FeB (Pnma), moments aligned ↑↑↓↓; PBEsol+SOC; magnetic moment: 0.00 μB/atom [lab value: FeB (Pnma): saturation moment per atom 0.56 μB (extrapolated to 0 K)]
CaCuFeGe₂ (I4̄m2), +2.4% isotropic strain within the (001) plane; LDA (remark: not the ground state); magnetic moment: 0.40 μB/atom
Sc₄TiSe₃ (Cmmm); HSE06 (remark: not the ground state); magnetic moment: 0.48 μB/atom
Fe₇Co₃PdNi₃ (P4mm); r2SCAN; magnetic moment: 1.96 μB/atom
Ta₂Cr₂AlC₃ (P6₃/mmc), +0.5% isotropic strain within the (0001) plane; r2SCAN; magnetic moment: 0.38 μB/atom
Mg2V3O8 (C2/m), +1.5% biaxial strain in the (001) plane; r2SCAN; magnetic moment: 0.08 μB/atom
L10 NiFe; r2SCAN; magnetic moment: 1.76 μB/atom [lab value: Fe0.5Ni0.5 (alloy, Fm-3m): saturation moment per atom 1.69 μB (experimental value quoted from Swartzendruber et al.)]
RbVS₂ (R3̄m); WC; magnetic moment: 0.50 μB/atom
ScMn₂In₄ (I4/mmm); HISS; magnetic moment: 1.21 μB/atom
K₂LiCrH₆ (P3̄m1); WC; magnetic moment: 0.30 μB/atom
Mo₃Al₃Co₂ (Pmm2); r2SCAN; magnetic moment: 0.20 μB/atom
MgCo₂O₃ (C2/m); r2SCAN; magnetic moment: 1.00 μB/atom
MnGeN₂ (P6₃/mmc); LDA; magnetic moment: 0.58 μB/atom
EuMgAl3 (I-4m2); PBEsol; magnetic moment: 1.39 μB/atom
FeZn₅ (Cmmm), lattice parameters set to FeNi₅ values; PBEsol; magnetic moment: 0.23 μB/atom
Ag₂MnSeO₆ (R3), all spins aligned parallel; BLYP; magnetic moment: 0.29 μB/atom